DFT results

Hf3Sr4O10 (I4/mmm, #139) (at 5 GPa) was studied in r2SCAN, where its cell length a equals 4.060 angstrom, its unit-cell edge length c equals 28.79 angstrom, its density ρ equals 7.319 g/cm3, its mean nearest-neighbour distance equals 2.171 angstrom, its shortest center-to-vertex distance in the Hf coordination polyhedron equals 2.030 angstrom and its largest Hf–ligand distance in the first coordination shell equals 2.059 angstrom.

Within r2SCAN, WMo3Mg4N8 (Imm2, #44) (-1% equibiaxial strain in (001)) is found to have a cell length a of 2.883 angstrom, a cell parameter along the b axis of 20.85 angstrom, a unit-cell edge length c of 5.067 angstrom, a density ρ of 7.427 g/cm3, a mean nearest-neighbour distance of 2.114 angstrom and a shortest center-to-vertex distance in the N coordination polyhedron of 2.107 angstrom.

Within r²SCAN+D3(BJ), AlInTeS2 (Cm, #8) is found to have an electron effective mass m* of 0.27 m_e.

In experiments on unstrained InP (sphalerite, F-43m), the hole mass is 0.4 m_e. Within r2SCAN, indium(III) phosphide (InP) (applied [001]–[110] shear of +2.25%) is found to have a harmonic mean of the directional hole effective masses of 0.175 m_e, an E(ε) − E(0) of 1.886 meV/atom and a σ_shear of 1.044 GPa.

Al3Ni3RuTi (Amm2, #38) (ε_[100] = -0.8%, uniaxial) was studied in PBEsol, where its calculated band gap equals 0.00 eV.

Measurements on Cu2FeSnS4 (I-42m) find a formation enthalpy of -417.3 kJ/mol (298.15 K, calorimetry of reaction from binary sulfides). copper iron tin sulfide (Cu2FeSnS4) (Fmm2, #42) was studied in PBEsol, where its E_form equals -0.36 eV/atom.

UGeS (P4/nmm, #129) was studied in r2SCAN (remark: doubtful), where its E_form equals -1.24 eV/atom.

Within HSE03, L10 PtCo (P4/mmm, #123) (-0.75% equibiaxial strain in (001)) (remark: doubtful) is found to have an E(ε) − E(0) of 0.642 meV/atom.

Within r2SCAN, Ir2MnMg (R-3m, #166) is found to have a calculated band gap of 0.00 eV.

SnPb5S3Te3 (P3m1, #156) was studied in HSE06, where its E_onset (α = 10 μm⁻¹) equals 1.571 eV, its spectral reflectance at 589 nm equals 55.88 %, its RI at 589 nm equals 6.095, its k (589 nm) equals 2.218, its RI at 193 nm equals 1.027 and its k (193 nm) equals 1.542.

Within HSE12s, Pb2SrTe3 (P-3m1, #164) (constrained to the SrCa2Te3 lattice) is found to have a calculated minimum direct energy gap of 1.596 eV and a median optical transition energy of 3.376 eV.

Within TM, NiPdFeCo (P2/m, #10) is found to have a density of states within about 0.2 eV of the Fermi energy of 0.681 states/eV per atom, a ⟨vF⟩ of 3.794 10⁵ m/s, a spin polarization near the Fermi level of -59.66 % and a maximum atom-resolved spin moment of 2.859 μ_B.

Within PBEsol, Ni6Hf4CdMg3 (Pm, #6) (constrained to the Mg3CdHf4Pt6 lattice) (remark: doubtful: the average over energy may be far from the value at the Fermi level itself, and can even change the other way) is found to have a density of states within about 0.4 eV of the Fermi energy of 0.765 states/eV per atom.

Within PBEsol, Au5PtCoFe (Pmm2, #25) is found to have a V/N of 15.4 Å³/atom.

C4O2Se4 (P21/c, #14) was studied in r²SCAN+D3(BJ), where its electron effective mass m* equals 2.33 m_e.

Cd4BeS5 (R3m, #160) was studied in r2SCAN, where its E_form equals -0.79 eV/atom.

Within HLE17, Pt2SnSe6 (C2/m, #12) is found to have a calculated band gap of 0.71 eV.

Within PBEsol, CoLiC2O6 (R-3, #148) (remark: doubtful) is found to have an electron effective mass m* of 3.00 m_e.

Al3Cu3SiSe8 (P-4, #81) was studied in MGGAC (remark: doubtful), where its electron effective mass m* equals 0.44 m_e.

Within HSE06, V11Co (Immm) (+1.2% uniaxial strain along [001]) is found to have a V/N of 12.7 Å³/atom.

Within r2SCAN, AlAuSr (Pnma, #62) is found to have a V/N of 23.6 Å³/atom.

Within PBE0-1/3, Al5In2Sb6As (R3m, #160) is found to have an E_onset (α = 10 μm⁻¹) of 3.418 eV, a spectral reflectance at 589 nm of 26.79 %, a RI at 589 nm of 3.145, a k (589 nm) of 0.053, a RI at 193 nm of 1.897 and a k (193 nm) of 3.123.

Within PBEsol, dicalcium plumbide (Ca2Pb) (Pnma, #62) (remark: doubtful: two programs disagree under PBEsol) is found to have a V/N of 31.0 Å³/atom.

Within LDA, CoRu8Nb2Ta (Cm, #8) is found to have a density of states within about 0.4 eV of the Fermi energy of 1.150 states/eV per atom.

Within r2SCAN, Cu3BaO4 (Cmmm, #65) (-2.25% uniaxial deformation along [100], cell otherwise fixed) (remark: doubtful: the cells may be in different spin or electronic states, so their differences needn't come from the stated change) is found to have a mean nearest-neighbour distance of 2.013 angstrom, a shortest center-to-vertex distance in the Cu coordination polyhedron of 1.896 angstrom and a largest Cu–ligand distance in the first coordination shell of 1.941 angstrom.

VZrHf2O8 (Pmm2, #25) was studied in PBEsol, where its E_form equals -3.14 eV/atom.

Zr27O49 (P3m1, #156) (+1.6% equibiaxial strain in (11-20)) was studied in HSE06, where its calculated band gap equals 0.25 eV.

Within PBEsol, NbTe (P63/mmc) is found to have an elastic stiffness constant C13 of 121.5 GPa, an elastic stiffness constant C33 of 238.6 GPa, an elastic stiffness constant C44 of 135.3 GPa, a Poisson's ratio (Voigt–Reuss–Hill average) of 0.276, an isotropic aggregate VP of 5.027 km/s and a speed of sound (shear waves, polycrystal) of 2.795 km/s.

Within r2SCAN, In8NbMn3 (P3m1, #156) (at 10 GPa) is found to have a density of states within about 0.4 eV of the Fermi energy of 0.366 states/eV per atom, a spin polarization near the Fermi level of -7.03 % and a maximum atom-resolved spin moment of 4.050 μ_B.

α-tantalum hemicarbide (-1.5% equibiaxial strain in (11-20)) was studied in r2SCAN, where its density of states within about 0.2 eV of the Fermi energy equals 0.230 states/eV per atom, its E(ε) − E(0) equals 11.45 meV/atom and its mean in-plane stress σ∥ (positive = tensile) equals -8.867 GPa.

As measured, CuScO2 (R-3m) has a volume of 12.75 Å³/atom (diffraction). delafossite CuScO2 (R-3m, #166) was studied in r2SCAN, where its V/N equals 12.8 Å³/atom.

Within r²SCAN+D3(BJ), Pt2SnS2Se4 (P3m1, #156) (ε_[0001] = +0.75%, uniaxial) is found to have a V/N of 22.0 Å³/atom.